V$_4$RuNi$_2$Ge$_8$ (#115)
functional: PBE
largest spin moment on one atom: 0.000 μB

ZnNi$_3$O$_4$ (#166), -2% biaxial strain in the (0001) plane
functional: PBEsol+U
largest spin moment on one atom: 1.698 μB

CdCl2-type NiCl$_2$, -1% biaxial strain in the (0001) plane
functional: rev-vdW-DF2
largest spin moment on one atom: 1.418 μB
energy relative to the unstrained cell: 1.835 meV/atom
mean in-plane stress, positive in tension: -1.249 GPa
measured: unstrained NiCl2 (CdCl2 type, R-3m): ordered moment 2.11 μB (for Ni)

Gd$_4$ZrNiBi$_9$ (#13)
functional: PBE+U
largest spin moment on one atom: 6.940 μB

Mn$_2$SbVO$_6$ (#2)
functional: PBE+U
largest spin moment on one atom: 4.600 μB

NaBa$_2$Ni$_3$O$_6$ (#69)
functional: PBE+U
largest spin moment on one atom: 1.030 μB

RbFeCl₃ (rubidium iron chloride) (P6₃/mmc), biaxially strained by -1% in the (0001) plane
functional: r2SCAN
largest spin moment on one atom: 3.541 μB
energy relative to the unstrained cell: 0.686 meV/atom
mean in-plane stress, positive in tension: -0.470 GPa
measured: unstrained RbFeCl3 (P63/mmc): ordered moment 2 μB (for Fe, 1.6 K, neutron powder diffraction)

AgCdMnF6 (C2/c)
functional: PBE+U
largest spin moment on one atom: 3.870 μB

CrTaO$_4$ (#63)
functional: PBEsol
largest spin moment on one atom: 2.787 μB

PbVO3 (P4mm), spins ferromagnetic
functional: HSE06
largest spin moment on one atom: 0.995 μB

Cr2Ti4O11 (C2/m)
functional: PBE+U
largest spin moment on one atom: 3.090 μB

KCrAs$_2$S$_7$ (#5), +2.4% biaxial strain in the (001) plane
functional: mBJ
largest spin moment on one atom: 2.694 μB